DFT results

tetragonal AgIn3As2Se2 (P-4m2, tetragonal) was studied in HSE06, where its calculated band gap equals 0.5 eV.

Within LDA, hexagonal barium silver antimonide (BaAgSb) (P63/mmc, hexagonal) (remark: doubtful: the gap is so narrow that the bands may be crossed or inverted) is found to have a calculated band gap of 0.0 eV.

Within AM05, HfFeZn4 (F-43m) is found to have a calculated band gap of 0.6 eV.

wurtzite mercuric telluride was studied in LDA, where its calculated band gap equals 0.0 eV. When HgTe (F-43m) is measured, the band gap is 0.0 eV (300 K).

Within LDA, orthorhombic Ti6GeSb (Amm2, orthorhombic) (superlattice period 1 + 1) is found to have a calculated band gap of 0.0 eV.

Within GW (G0W0 from HSE06), KNbO3 (Pm-3m) is found to have a calculated band gap of 3.0 eV.

orthorhombic SrAuZn intermetallic (Pnma, orthorhombic) was studied in MGGAC, where its calculated band gap equals 0.0 eV.

Within GW (G0W0 from r2SCAN), chalcopyrite CuBS2 is found to have a calculated band gap of 2.4 eV. Experiment gives it a band gap of 3.61 eV (powder, UV-Vis diffuse reflectance).